First-principles data

LiBiO2 [No. 166] was studied in MACE-MPA-0 (machine-learned potential), where its V/N equals 14.0 Å³ per atom. In experiments on LiBiO2 (Ibam), the volume is 14.51 Å³/atom (diffraction).
Within DFT (r2SCAN), AlAgTe2 [No. 113] is found to have a density of electronic states g(E) within roughly 0.2 eV on either side of the Fermi level of 0.064 states/eV per atom.